Calculated properties

Q: What does PBEsol give for BiS2 (C2/m)?
A: The theoretical band gap is 1.03 eV.
In the lab, it shows an optical gap of 1.1 eV (at an unstated temperature, by UV-Vis-NIR spectroscopy).

Task: estimate the PBEsol result for the bismuth-I (11-20) surface (6.9 Å thin film).
Answer: theoretical band gap 0.21 eV
As measured, bulk Bi (R-3m) has a smallest direct gap of 0.01 eV (0 K, L-point gap of a semimetal, indirect band overlap).

Q: What does PBE give for the rhombohedral VNbC2 (10-10) surface (No. 166) (5.3 Å thin film)?
A: The theoretical band gap is 0.00 eV.

Task: estimate the r2SCAN+D3(BJ) result for 3R-WS2 (R3m).
Answer: theoretical band gap 1.15 eV
Measurements on it find an optical gap of 2.07 eV (3R).

Q: What does HSE06@PBE give for the trigonal rubidium hexafluorostannate (10-10) surface (No. 164) (5.4 Å thin film)?
A: The theoretical band gap is 7.56 eV.

Q: What does PBE give for the monoclinic ordered Zr0.5Ti0.5Si2 (110) surface (No. 12) (3.5 Å thin film)?
A: The theoretical band gap is 0.00 eV.

Q: What does HSE06 give for a two-dimensional crystal of monoclinic HfTiGe2Te8 (No. 8) (2 layers thick)?
A: The theoretical band gap is 0.91 eV.

Q: What does HSE06+D3(BJ) give for the (11-20) surface of CdHgSeTe (R3m) (8.9 Å film)?
A: The theoretical band gap is 1.56 eV.

Q: What does HSE06 give for a two-dimensional crystal of hexagonal boron nitride (No. 187) (2 layers thick)?
A: The theoretical band gap is 5.76 eV.
Experiment gives BN (P-6m2) an optical gap of 5.83 eV (film, 1 layer, UV-vis absorption).

Q: What does HSE06 give for trigonal Al2NP (No. 156)?
A: The theoretical band gap is 0.23 eV.

Task: estimate the AM05 result for the bcc iron (001) surface (No. 229) (11.2 Å thin film).
Answer: theoretical band gap 0.00 eV
Experiment gives bulk Fe (Im-3m) a band gap of 0 eV (a metal, no gap).

Q: What does PBE give for the orthorhombic Y2AlSi2 (100) surface (No. 71) (6.1 Å thin film)?
A: The theoretical band gap is 0.00 eV.

Task: estimate the PBE0@PBE result for the trigonal ordered Ga0.25Al0.75N (11-20) surface (No. 156) (6.3 Å thin film).
Answer: theoretical band gap 4.49 eV
Experimentally, Ga0.25Al0.75N (alloy, wurtzite, P63mc) has a band gap of 5.25 eV (film, 300 K, deep-UV photoluminescence).

Task: estimate the PBE result for a (100)-oriented slab of titania (approx. thickness 9 Å, S instead of the outermost O).
Answer: theoretical band gap 0.20 eV

Q: What does HSE06@PBE give for the (010) surface of monoclinic Ga2S3 (Cc) (12.8 Å film)?
A: The theoretical band gap is 2.76 eV.
Measurements on bulk Ga2S3 (Cc) find a band gap of 3.2 eV.

Q: What does PBE0@PBE give for the vacancy-ordered double perovskite rubidium hexabromostannate (111) surface (18.4 Å thin film)?
A: The theoretical band gap is 3.22 eV.